DFT results

According to r2SCAN+D3(BJ), HfZrSe3Te (space group P3m1) has a formation energy from the elements of -1.4 eV per atom. At the WC level, L12 MnPd3 (space group Pm-3m) shows an atomic volume of 14 Å³/atom. In the lab, MnPd3 (I4/mmm) shows a volume of 14.83 Å³/atom (diffraction). According to LAK, δ-TaN has an electronic density of states at the Fermi level N(E_F) of 0.361 states/eV per atom and a ⟨v_F⟩ of 10.55 10⁵ m/s. At the PET-OMAD-S (machine-learned potential) level, LiSbS₂ (space group R-3m) shows an atomic volume of 20 Å³/atom.